Computed values

Crystal & Symmetry & Case & Theory & Remark & Result & expt. \\
\hline
tetragonal Ba2GaTaO6 & P4/mmm & (100)-plane biaxial strain: +2.4% & DFT-PBEsol & doubtful & largest Ga–ligand distance in the first coordination shell 2.198 angstrom & - \\
delta′-NbN & - & (0001)-plane biaxial strain: +2.4% & PET-MAD-S 1.6 (machine-learned potential) & - & strain-induced change in total energy 23.61 meV atom⁻¹; mean biaxial stress (tension positive) 14.21 GPa & - \\
simple cubic Sb & - & - & DFT-PBEsol & - & volume 28.7 A^3/atom & volume = 31.55 Å³/atom (diffraction) \\
hexagonal GeMnFe3O7 & P63 & - & DFT-r2SCAN & - & total magnetic moment per atom 0.00 Bohr magnetons per atom & - \\
WSSe & - & freestanding sheet & DFT-PBEsol & doubtful: it includes the strain energy of another functional's geometry & ΔH_f -0.58 eV atom⁻¹ & - \\
Pb3Zr2TiO9 & Cm & - & CHGNet 0.3.0+D3(BJ) (machine-learned potential) & - & volume 14.1 A^3/atom & - \\
orthorhombic RuAl2 & Fddd & uniaxial strain ∥ [100]: +2% & PET-MAD-S 1.6 (machine-learned potential) & without LO-TO splitting & highest Γ-point phonon frequency 457 cm^-1 & - \\
tetragonal Ti3VO8 & P-4m2 & - & DFT-PBE & - & total magnetic moment per atom 0.08 Bohr magnetons per atom & - \\
trigonal LiW3S6 & P-3m1 & - & RPBE & - & calculated band gap E_g 0.00 eV & - \\
hexagonal SbBr3 & P63 & - & DFT-PBEsol & - & calculated density 4.413 g/cc; average nearest-neighbor distance 2.591 angstrom; a 7.020 angstrom; unit-cell parameter c 6.373 angstrom; mean Br-site bond distance (CN = 2) 2.895 angstrom & SbBr3 (phase not stated): density = 4.35 g/cm³ (298 K) \\
orthorhombic TaWMo2N4 & Pmm2 & - & DFT-PBEsol & doubtful: it includes the strain energy of another functional's geometry & ΔH_f -0.69 eV atom⁻¹ & - \\
tetragonal TiCo2Al2 & I4/mmm & - & EAM (force field) & without LO-TO splitting & highest Γ-point phonon frequency 297 cm^-1 & - \\
orthorhombic Hf2CSi & Pmmn & - & DFT-PBE & - & ΔH_f -0.65 eV atom⁻¹ & - \\
hexagonal RuNiGe & P63/mmc & - & DFT-PBE & - & ΔH_f -0.05 eV atom⁻¹ & - \\
ferroelectric LiNbO3 & R3c & +1.5% biaxial strain in the (0001) plane & MACE-MPA-0 (machine-learned potential) & - & volume 11.4 A^3/atom & unstrained LiNbO3 (R3c): volume = 10.55 Å³/atom (diffraction) \\
Zn5Se4Te & I-4m2 & - & DFT-PBEsol & - & average electron effective mass 0.09 m_e & - \\
rhombohedral RuMn3Se8 & R-3 & - & DFT-r2SCAN & doubtful: it includes the strain energy of another functional's geometry & ΔH_f -0.36 eV atom⁻¹ & - \\
cubic AlN & Fm-3m & - & DFT-PBEsol & - & volume 8.3 A^3/atom & AlN (P63mc): volume = 10.43 Å³/atom (diffraction) \\
BiSbS3 & - & freestanding sheet & DFT-PBEsol & - & average nearest-neighbor distance 2.722 angstrom; distance between the outermost atomic planes 6.534 angstrom; a 3.922 angstrom; mean distance between the S site and its first-shell neighbors 2.797 angstrom & - \\
orthorhombic Ru2Si & Pnma & (100)-plane biaxial strain: +1% & DFT-r2SCAN & - & largest Ru–ligand distance in the first coordination shell 2.899 angstrom; perpendicular strain ε_⊥ along the (100) normal -0.943 % & - \\
trigonal Cu2GaAlO4 & P-3m1 & (0001) in-plane biaxial strain of +2%, no out-of-plane cell relaxation & DFT-PBEsol & - & calculated direct band gap 1.941 eV & - \\
trigonal Mo4SSe7 & P3m1 & (0001)-plane biaxial strain: -0.5% & DFT (LDA) & - & hole effective mass m_h* harmonically averaged over directions 1.064 m_e & - \\
rhombohedral Ge2BiSbSe5 & R3m & - & PBE0 & doubtful: the step to a band edge, which was taken from another method's bands, may not hold here & calculated direct band gap 0.698 eV & - \\
Sr2IrO4 & I4/mmm & at 3 GPa & DFT-PBE & - & a 3.930 angstrom; unit-cell parameter c 12.65 angstrom; calculated density 7.334 g/cc; average nearest-neighbor distance 2.121 angstrom; shortest Ir nearest-neighbour distance 1.965 angstrom; largest Ir–ligand distance in the first coordination shell 2.070 angstrom & Sr2IrO4 (K2MgF4 type, I4/mmm) at ambient pressure: a = 3.89, c = 12.92 Å \\